Simulation summary

compound, space group, case, expt., functional, remark, result
In4HgSe3, P2/c, -, -, SG4, doubtful: it includes the strain energy of another functional's geometry, formation energy from the elements -0.3 eV atom⁻¹
Cr2 Mn1, C2/m, ε_biax = +1.5% in the (010) plane, -, r2SCAN, -, density of states N(E) averaged over approximately E_F ± 0.2 eV 1.153 states/eV per atom; strain energy E_s 8.804 meV per atom; average in-plane stress (tensile positive) 8.272 GPa
As6 Cd4 N1 P1 Sn4, P1, -, -, SevenNet-0+D3(BJ) (machine-learned potential), without LO-TO splitting, highest Γ-point phonon frequency 376 cm⁻¹
RbAlBiH, R3m, -, -, HSE06, doubtful, hole eff. mass (directional harmonic avg.) 0.155 m0
Ag1 F6 Pt1, R-3, -, -, PET-MAD-S 1.6 (machine-learned potential), -, lowest zone-center optical phonon frequency (negative if imaginary) 85.85 cm⁻¹
Ag3InGa2Se6, C2/m, +3% uniaxial strain along [100], -, PBEsol, -, density of states N(E) averaged over approximately E_F ± 0.4 eV 0.331 states/eV per atom; strain energy E_s 3.345 meV per atom; uniaxial normal stress (compression negative) 1.741 GPa
TiCoCu, I4mm, at 7.5 GPa, -, MS-B86bl, -, magnetic moment per atom 0.2 μ_B/atom
stannite CCdTS, I-42m, -1% [110] uniaxial strain, unstrained Cu2CdSnS4 (I-42m): band gap = 1.45 eV, AM05, doubtful: the gap is so narrow that the bands may be crossed or inverted, "calculated direct gap E_g,dir 0.092 eV"
B2NSb, -, sheet, -, HSE06, -, E_vac − E_CBM 4.1 eV
Au1 O6 Sb1 Sr2, C2/m, constrained to the Sr2AuBiO6 lattice, -, PBEsol, -, bulk modulus B_0 89 GPa
PuCl3, P63/m, -, -, HSE06, -, magnetic moment per atom 1.2 μ_B/atom
Al3 La2 Zn5, P-4m2, -, -, r2SCAN, -, volume 20 Å^3/atom